Computed values

lithium hexafluoroniobate (LiNbF<sub>6</sub>) [R-3, no. 148] was studied in PBEsol, where its lattice constant a equals 5.516 Å and its lattice constant c equals 13.57 Å. As measured, LiNbF6 (R-3) has a = 5.318, c = 13.586 Å (299 K, synchrotron powder XRD).
Within PBE, antiperovskite Ti<sub>3</sub>AlN is found to have a lattice constant a of 4.128 Å, a density of 4.358 g/cm³, a mean distance to the nearest neighbour of 2.235 Å and a mean distance from Al to its 12 nearest neighbours of 2.919 Å. When Ti3AlN (Pm-3m) is measured, a = 4.112 Å (cubic).
WRuSi [P31m] was studied in r²SCAN, where its lattice constant a equals 6.166 Å and its lattice constant c equals 3.808 Å.
A Sn<sub>Sb</sub> center in La<sub>4</sub>BiSb [I4mm, no. 107] (substituted fraction x = 1/5) was studied in PBE, where its lattice constant a equals 4.697 Å, its lattice constant c equals 18.40 Å, its mean distance from the doped site to its 9 nearest neighbours equals 3.403 Å and its change in volume per atom equals 0.417 %.
Within PBE, a Sn<sub>In</sub> center (next to 6 Sb) in indium antimonide (InSb) [Cmcm, no. 63] (substituted fraction x = 1/12) is found to have a lattice constant a of 6.153 Å, a lattice constant b of 6.222 Å, a lattice constant c of 18.42 Å, a mean distance from the doped site to its 6 nearest neighbours of 3.143 Å and a change in volume per atom of -0.338 %.
Within PBE, CaAg<sub>4</sub>Bi<sub>2</sub> [R-3m, no. 166] is found to have a lattice constant a of 4.860 Å, a lattice constant c of 24.47 Å, a density of 8.855 g/cm³, a mean distance to the nearest neighbour of 2.990 Å and a shortest distance between two atoms of 2.938 Å.
Within PBE, RuPdSi<sub>4</sub> [R-3m, no. 166] is found to have a lattice constant a of 4.037 Å and a lattice constant c of 20.02 Å.
Within PBEsol, a freestanding sheet of SbRhS<sub>4</sub> is found to have a lattice constant a of 3.584 Å, a lattice constant b of 12.32 Å and a height between the outermost atoms of 2.962 Å.
Within PBEsol, a Te<sub>As</sub> center in GaAlAsSb [R3m, no. 160] (substituted fraction x = 1/7) is found to have a lattice constant a of 4.205 Å, a lattice constant c of 20.67 Å, a mean distance from the doped site to its 4 nearest neighbours of 2.755 Å and a change in volume per atom of 2.406 %.
Within PBEsol, P substituting for Te in ZnTe [F-43m] (1 in 16) is found to have a lattice constant a of 6.008 Å, a mean distance from the doped site to its 4 nearest neighbours of 2.311 Å and a change in volume per atom of -2.393 %.
Within r²SCAN, In substituting for Hg in KHgAs [P63/mmc] (1 in 8) is found to have a lattice constant a of 4.593 Å, a lattice constant c of 9.924 Å, a mean distance from the doped site to its 3 nearest neighbours of 2.637 Å and a change in volume per atom of 1.116 %.
A Ga<sub>Si</sub> center (site 6 of 6) in silicon carbide (SiC) [Cm, no. 8] (substituted fraction x = 1/12) was studied in PBEsol, where its lattice constant a equals 16.13 Å, its lattice constant b equals 3.085 Å, its lattice constant c equals 5.489 Å, its mean distance from the doped site to its 3 nearest neighbours equals 1.972 Å and its change in volume per atom equals 1.036 %.
Within PBE, Mg<sub>4</sub>SnSiO<sub>8</sub> [F-43m, no. 216] is found to have a lattice constant a of 8.433 Å.
Within PBE, Zr<sub>2</sub>Au [I4/mmm, no. 139] is found to have a lattice constant a of 3.308 Å, a lattice constant c of 11.69 Å, a density of 9.851 g/cm³, a mean distance to the nearest neighbour of 2.998 Å and a shortest distance between two atoms of 2.998 Å. In the lab, Zr2Au (I4/mmm) shows a = 3.28, c = 11.6 Å (C11b).
Within r²SCAN, Sn<sub>3</sub>PbSe<sub>4</sub> [Pm-3m, no. 221] is found to have a lattice constant a of 6.049 Å.
Within r²SCAN, cubic LaTiO3 [Pm-3m] is found to have a lattice constant a of 3.936 Å, a density of 6.393 g/cm³, a mean distance to the nearest neighbour of 2.131 Å and a mean distance from Ti to its 6 nearest neighbours of 1.968 Å. Experiment gives it a = 3.92 Å (diffraction).